Computed values

GeSb2Te4 in I-4m2 / r2SCAN+rVV10 / cell volume per atom: 31.2 Å³ per atom
MoNb2N3 in P-6m2 / r2SCAN / DOS near EF (about ±0.4 eV): 0.347 states/eV per atom
AgNa2I3 in P-3m1, -0.8% biaxial strain parallel to (0001) / SevenNet-0 (machine-learned potential) / cell volume per atom: 32.5 Å³ per atom
KNaCl2 in P-3m1 / PET-OMat-S (machine-learned potential) / cell volume per atom: 27.6 Å³ per atom
ScMgS2I in I-4m2, +1.5% biaxial strain parallel to (001) / PBE0 / theoretical bandgap: 3.79 eV
PdK2As2 in Cmcm / PET-OMat-S (machine-learned potential) / cell volume per atom: 29.3 Å³ per atom
MoSSe in P-6m2, P-6m2 order with 35% unlike pairs / r2SCAN+D3(BJ) / a-axis lattice constant: 3.233 Å / unit-cell parameter c: 25.33 Å / density: 5.993 g/cm3 / mean nearest-neighbor separation: 2.455 Å
Bi2Cu3Ag3 in Pmm2, +3% biaxial strain parallel to (001) / optB88-vdW / theoretical bandgap: 0.00 eV
Al2YLaO6 in P4/mmm / HSE06@PBE / theoretical bandgap: 4.86 eV
Sn2CO in R-3m / SevenNet-l3i5 (machine-learned potential) / Hill-averaged shear modulus GH: 15.07 GPa / Young's modulus (Voigt–Reuss–Hill average): 43.26 GPa / second-order elastic constant C11: 176.2 GPa / second-order elastic constant C12: 84.01 GPa / second-order elastic constant C13: 81.23 GPa / second-order elastic constant C33: 153.6 GPa
Cd6SSe5 in Cm / PBE / E_f: -0.63 eV atom⁻¹
Ti in P6/mmm, +3% biaxial strain in the (10-10) plane / r2SCAN / DOS near EF (about ±0.2 eV): 0.859 states/eV per atom / strain-induced change in total energy: 22.64 meV per atom / half-trace of the in-plane stress tensor (compression negative): 6.753 GPa
ZnMnTe2 in P-4m2, +1.5% biaxial strain parallel to (001) / PBEsol / average electron effective mass: 0.68 m₀
gray tin (Sn) / SevenNet-0 (machine-learned potential) / bulk elastic modulus: 37 GPa [measured: bulk modulus = 43 GPa (diamond cubic (alpha))]
ordered CdS0.25Te0.75 in Pm / revTPSS (remark: doubtful: it includes the strain energy of another functional's geometry) / E_f: -0.30 eV atom⁻¹
Cr4AlAuS8 in F-43m / MACE-MPA-0 (machine-learned potential) / E_f: -0.70 eV atom⁻¹
TiTa5C3Si3 in Cm, -2.25% biaxial strain parallel to (001) / RPBE / DOS near EF (about ±0.4 eV): 0.400 states/eV per atom
ordered MoGe0.5Si1.5 in Amm2 / PBEsol / theoretical bandgap: 0.00 eV
SiS2 in P21/c, +1% biaxial strain in the (100) plane / PET-OMAD-S+D3(BJ) (machine-learned potential) / softest optical mode frequency at q = 0 (negative if unstable): 82.81 cm⁻¹
Sn3CuAu2 in P-3m1, +1.5% [0001] uniaxial strain / PET-OMat-S (machine-learned potential) / strain-induced change in total energy: 1.233 meV per atom / uniaxial stress σ (positive in tension): 1.155 GPa
rock-salt ScN / PET-MAD-S 1.6 (machine-learned potential) / cell volume per atom: 11.2 Å³ per atom [measured: volume = 10.94 Å³/atom (diffraction)]
AuPd in Pm-3m / r2SCAN / second-order elastic constant C44: 84.76 GPa / Voigt-Reuss-Hill Poisson ratio ν_VRH: 0.406
Sn4GeSi7 in Pm, -1% biaxial strain in the (001) plane / PBEsol (remark: doubtful: the gap is so narrow that the bands may be crossed or inverted) / theoretical bandgap: 0.14 eV
cubic Ag2O in Pn-3m, sheared by +2.4% between the [001] and [110] axes / PBE / strain-induced change in total energy: 0.041 meV per atom / τ_shear: -0.002 GPa
AlCuIr in Pmmm / PBEsol / density: 9.917 g/cm3 / mean nearest-neighbor separation: 2.439 Å / a-axis lattice constant: 2.693 Å / cell parameter along the b axis: 4.183 Å / unit-cell parameter c: 12.61 Å / average Ir-site bond length (10 nearest neighbors): 2.650 Å
calcite-type VBO3, +1% biaxial strain parallel to (0001) / PBE / strain perpendicular to the (0001) plane: -1.020 %
NiIrSi2 in Pmm2, +2% biaxial strain parallel to (001) / PBEsol / cell volume per atom: 12.8 Å³ per atom
TaScSbP in P-6m2, P-6m2 chemical order, 30% hetero-pairs / PBEsol / a-axis lattice constant: 3.662 Å / unit-cell parameter c: 13.25 Å / density: 8.171 g/cm3 / mean nearest-neighbor separation: 2.594 Å
Mn2NiZn in P4/mmm / PBE / magnetization M: 1.89 μ_B/atom
Ga2MgSb2 in R-3m / PBE / softest optical mode frequency at q = 0 (negative if unstable): 53.08 cm⁻¹
GaInSeTe in Cm, -0.75% biaxial strain parallel to (100) / PET-OMAD-S+D3(BJ) (machine-learned potential) / cell volume per atom: 27.3 Å³ per atom
CaO2 in I4/mmm / LDA / theoretical bandgap: 2.84 eV